Computed values

mBJ gives a neutral As vacancy in In3P2As (P3m1) (24-atom cell) (remark: doubtful: the moment doesn't fit the electron count, so bands are partly filled on this k-mesh) a calculated max. energy gap near EF of 0.430 eV and a calculated energy gap between occupied and unoccupied states of 0.000 eV.
DFT-LDA predicts that a (10-10) slab of α-MnTe (P6₃/mmc) (thickness t = 3.7 Å) (remark: not the ground state) has a net magnetic moment μ of 2.1 μB/atom.
PET-OMat-S+D3(BJ) (machine-learned potential) predicts that a sheet of As₂Se₃ has an E_form of 0.0 eV per atom.
r2SCAN meta-GGA predicts that Ta substituting for W (site 2 of 2) in WN (P63/mmc) (1 in 16) has a lattice parameter a of 2.842 Å, a lattice parameter c of 11.61 Å, an average distance from the impurity site to the 6 nearest atoms of 2.249 Å and a change in cell volume per atom of 0.385 %.
PET-OMat-S (machine-learned potential) gives hcp Cu a cell volume per atom of 12 Å³ per atom. As measured, Cu (Fm-3m) has a volume of 11.81 Å³/atom (diffraction).
DFT (PBEsol) gives a (111) slab of TiGa₃ (Pm-3m) (thickness t = 9.1 Å) an electronic density of states near the Fermi level (within about 0.2 eV) of 0.372 states/eV per atom.
r2SCAN meta-GGA predicts that a (001) slab of FeTaO₄ (P2₁/c) (thickness t = 7.6 Å) (remark: not the ground state) has a CBM depth below vacuum of 5.4 eV.
DFT (PBEsol) gives AgInSSe (R3m) a calculated VBM–CBM gap of 0.0 eV.
DFT (PBEsol) gives substitutional I on the Te site (I(Te)) in a sheet of HfSiTe (biaxial ε∥ = +0.5%, doping level 1 in 8) (remark: doubtful) a ΔE_sub of 0.0 eV.
PBE+D3(BJ) predicts that a neutral Sb monovacancy (V(Sb)) (next to 2 S, 3 Se and 1 Te) in a sheet of Sb₄SSe₂Te₃ (20-atom simulation cell) (remark: doubtful) has a WF of 5.2 eV.
revPBE gives RuZrTiN₃ (P3m1) an electronic density of states near the Fermi level (within about 0.4 eV) of 0.393 states/eV per atom.
DFT-LDA predicts that a (110) slab of ordered Nb₀.₅Ta₀.₅C (P4/mmm) (thickness t = 11.2 Å) has a WF of 4.0 eV.